Calculated properties

- Ag8CrSn3Te4S8 (Fmm2), (011) surface: r2SCAN+rVV10 (remark: may be polar) surface energy 0.40 J/m2
- Sc8Ti9RhB36 (R-3m): DFT-PBEsol net magnetic moment 0.00 μB/atom
- monoclinic MgSbO2Cl (#11): r2SCAN+rVV10 formation energy -2.03 eV/atom
- CoNi3Si4 (Pm), dilute Mn solute: DFT-r2SCAN heat of solution of Mn 0.05 eV, heat of solution of Mn at saturation 0.68 eV, change of volume by one atom of Mn 2.3 Å³
- orthorhombic CePd3In2 (#62): DFT-r2SCAN volume 19.8 Å³/atom; vs measured: volume = 19.53 Å³/atom (diffraction)
- monoclinic La4N2Se3 (#15): r2SCAN+rVV10 calculated band gap 1.88 eV
- monoclinic PdGeTe4 (#10): HSE06 with spin-orbit coupling narrowing of HSE06's band gap by spin-orbit coupling 0.00 eV
- hexagonal SrPt3Cu2 (#191), (11-20) slab: DFT-r2SCAN work function 4.18 eV